Simulation summary

Na3YSi6O15 (space group C2/m); DFT-r2SCAN; bulk modulus B: 72 GPa
ordered Hf0.5Zr0.5 (space group P-6m2); DFT-r2SCAN; bulk modulus B: 103 GPa
Pd4ZnAl3 (space group R3); r²SCAN, from the Fermi surface; directionally averaged Drude plasma energy: 5.57 eV
NaPdF3 (space group Pnma), temperature: 300; Boltzmann equation in r²SCAN; r2SCAN Boltzmann-equation mean phonon linewidth relative to frequency at 300 K: 19.19 %
Ca4AsCl5 (space group Cmmm); r²SCANh; computed E_g (direct): 2.82 eV; computed band-gap energy (incl. SOC): 2.76 eV; D_calc: 2.47 g/cm3; energy relative to competing phases: 32 meV atom⁻¹
Y3AsSe2 (space group Immm); linear response in r²SCAN; electron-phonon coupling constant λ: 0.38
NaDyO2 (space group C2/c); DFT-r2SCAN; r2SCAN Boltzmann-transport lattice thermal conductivity κ_l along the best-conducting direction at 300 K: 5.93 W m-1 K-1
Mg2SnGeN4 (space group Pmn21); HSE06 with spin-orbit coupling, on the junction's k-mesh; computed energy gap E_g of the crystal forming the junction (spin-orbit interaction included): 2.73 eV
Cd5Te4Se (space group P3m1); G0W0 with spin-orbit coupling; computed bandgap: 1.1 eV; vs lab value: Cd5Te4Se (alloy, F-43m): band gap = 1.43 eV (photoluminescence)
Zr2AsO2 (space group I4/mmm); DFT-r2SCAN; E_f: -2.7 eV/atom
pyrite-type PtBi2 (space group Pa-3), (210) surface; DFT-r2SCAN; workfunction: 4.3 eV
PbGeS2(10-11) slab (space group R3m); r²SCAN+rVV10; surface energy σ: 0.4 J m⁻²